Computed values

WC run on Sr₂NdIn (Fm-3m) finished: electronic density of states near the Fermi level (within about 0.2 eV) = 5.036 states/eV per atom, ⟨v_F⟩ = 0.531 10⁵ m/s, DOS spin polarization near E_F = 87.87 %, maximum spin magnetic moment on a single atom = 3.750 μB
DFT (r2SCAN) run on layered hexagonal AlN (P63/mmc), +0.75% biaxial strain in the (10-10) plane finished: atomic volume = 9.8 Å³ per atom [experiment: unstrained AlN (P63mc): volume = 10.43 Å³/atom (diffraction)]
DFT (PBEsol) run on BaCd₂P₂ (P-3m1) finished: lowest zone-centre optic mode frequency (negative when imaginary) = 67.91 cm-1
DFT (PBEsol) run on Ag3NO4 (P-43n) finished: E_form = -0.10 eV/atom
hybrid DFT (HSE06) run on WMoSe₄, ultrathin sheet, +2.25% uniaxial strain along a shortest lattice vector, other dimensions held finished: VBM depth below vacuum = 5.67 eV
DFT (LDA) run on Nb₅CN₄ (R-3m) finished: electronic density of states near the Fermi level (within about 0.2 eV) = 0.421 states/eV per atom
DFT (PBEsol) run on NaLiAl₂O₄ (C2/m) finished: Θ_D (elastic) = 856.7 K
revPBE run on gallium nitride (P6₃/mmc), at 10 GPa finished: atomic volume = 11.2 Å³ per atom [experiment: GaN (P63mc) at ambient pressure: volume = 11.52 Å³/atom (diffraction)]
MACE-MPA-0 (machine-learned potential) run on Co₂PtAl (Pmmm), +0.8% biaxial strain in the (100) plane finished: atomic volume = 12.9 Å³ per atom
rVV10 run on CoCl2 (P-3m1), on the lattice of CoBr2 finished: maximum spin magnetic moment on a single atom = 2.537 μB [experiment: unstrained CoCl2 (rhombohedral, R-3m): ordered moment = 3.1 μB (for Co, neutron diffraction)]
PBE+D3(BJ) run on SnSSe (Cm), Cm order with 42% unlike pairs finished: atomic volume = 24.1 Å³ per atom
SevenNet-0 (machine-learned potential) run on Mn₂STe (P2₁/m), -0.8% uniaxial strain along [001] finished: atomic volume = 20.5 Å³ per atom
LAK run on BaPbZr₂O₆ (Pmm2), -0.8% uniaxial strain along [001] finished: m_e* = 0.72 m_e
RPBE run on CuBiS2 (Pnma), +3.6% biaxial strain in the (001) plane finished: computed direct gap E_g,dir = 0.510 eV [experiment: unstrained CuBiS2 (Pnma): band gap = 1.65 eV]
RPBE run on SrZn₂Sb₂ (P-3m1), +3% uniaxial strain along [11-20] (remark: doubtful) finished: electronic density of states near the Fermi level (within about 0.2 eV) = 0.044 states/eV per atom
DFT (LDA) run on CoCuAl₅ (Cm), +2.4% uniaxial strain along [010] finished: electronic density of states near the Fermi level (within about 0.2 eV) = 0.369 states/eV per atom, elastic strain energy = 4.882 meV per atom, σ_uniaxial (tensile > 0) = 4.507 GPa